Rh₄Sn₃Pb₅ in P-43m, -1.2% uniaxial strain along [110]
functional: HSEsol+SOC
atomic volume: 21.9 A^3/atom

HfZrIr2As2 in P-4m2
functional: r²SCAN
atomic volume: 19.0 A^3/atom

Ga2SnTe4 in C2/m
functional: HSE12s
remark: doubtful: this method may have relaxed the cell to another structure than the given one
atomic volume: 33.8 A^3/atom

AsP in P-3m1
functional: LDA
remark: doubtful: it relaxed to a cell whose proportions differ from the given one's by over 8%
atomic volume: 20.3 A^3/atom

SiC in Cm, at 3 GPa
functional: HSE06
atomic volume: 10.3 A^3/atom
measured: SiC (R3m) at ambient pressure: volume = 10.36 Å³/atom (diffraction)

In3GaTe2Se2 in R3m
functional: PET-MAD-S 1.6+D3(BJ) (machine-learned potential)
atomic volume: 30.9 A^3/atom

SnGeSi₆ in Pm
functional: r²SCAN
atomic volume: 22.0 A^3/atom

Al₄P₂AsSb in Amm2, -0.75% biaxial strain in the (001) plane
functional: PET-OMat-S+D3(BJ) (machine-learned potential)
atomic volume: 22.7 A^3/atom